Simulation summary

Q: What does r2SCAN give for NaClF (I4/mmm, no. 139)?
A: The frequency of the lowest Γ-point optical mode (negative values denote imaginary frequencies) is 59.57 1/cm, the one-third of the trace of the high-frequency dielectric tensor is 2.461, the mean long-wavelength refractive index is 1.569 and the double refraction (n_e − n_o) is 0.360.

Q: What does PET-OMat-S (machine-learned potential) give for SnSi3 (P3m1, no. 156) (-3% [0001] uniaxial strain)?
A: The κ_l,avg (300 K) is 39.18 W/m·K, the κ_ph(300 K) perpendicular to the c axis is 45.71 W/m·K, the c-axis phonon thermal conductivity κ_ph at T = 300 K is 26.12 W/m·K and the average lattice thermal conductivity of the isotopically pure crystal at 300 K is 43.31 W/m·K.

Task: estimate the PBEsol result for Zr2PtSi2 (Immm, no. 71).
Answer: ρ(300 K) 22.3 μΩ cm

Task: estimate the PBEsol result for LaPdCuZn (R3m, no. 160) (-3.6% biaxial strain parallel to (11-20)) (remark: without LO-TO splitting).
Answer: maximum zone-center phonon frequency (no LO-TO splitting) 228 1/cm

Q: What does HSE06 give for ZrCoGe (P4/nmm, no. 129) (remark: without LO-TO splitting)?
A: The maximum zone-center phonon frequency (no LO-TO splitting) is 298 1/cm.

Q: What does HSE06+D3 give for AuPS2 (Pm, no. 6) (+2% biaxial strain parallel to (100))?
A: The volume is 23.5 Å^3/atom.

Task: estimate the r2SCAN result for Sc2HfNbO (P4/mmm).
Answer: density of states N(E) averaged over approximately E_F ± 0.2 eV 0.750 states/eV per atom

Q: What does LDA give for Ni3Sn4 (C2/m, no. 12)?
A: The density of states N(E) averaged over approximately E_F ± 0.2 eV is 0.404 states/eV per atom.

Measurements on CuGaI4 (I-4) at ambient pressure find a = 6.123, c = 11.497 Å (diffraction).
Q: What does HSE06 give for CuGaI4 (I-4, no. 82) (at 1 GPa)?
A: The a-axis lattice constant is 6.134 angstrom, the lattice parameter c is 11.44 angstrom, the theoretical density is 4.947 g/cm^3, the average nearest-neighbor distance ⟨d_NN⟩ is 2.574 angstrom, the minimum distance from Ga to its nearest neighbors is 2.565 angstrom and the longest Ga–neighbour distance in the first coordination sphere is 2.565 angstrom.

Task: estimate the PBEsol result for LiBaBi (P-6m2, no. 187).
Answer: volume 32.4 Å^3/atom

Q: What does HSE06 give for BaGa2O4 (barium gallate) (P6322, no. 182)?
A: The heat of formation is -2.29 eV/atom.

Q: What does LDA give for NiSn (P63/mmc, no. 194) (uniaxial strain ∥ [0001]: +1.5%, transverse dimensions constant)?
A: The density of states N(E) averaged over approximately E_F ± 0.2 eV is 0.515 states/eV per atom, the Fermi velocity averaged over the Fermi surface is 7.065 10⁵ m/s, the energy difference ΔE with respect to the unstrained lattice is 2.301 meV per atom and the axial stress under uniaxial loading (tensile positive) is 3.096 GPa.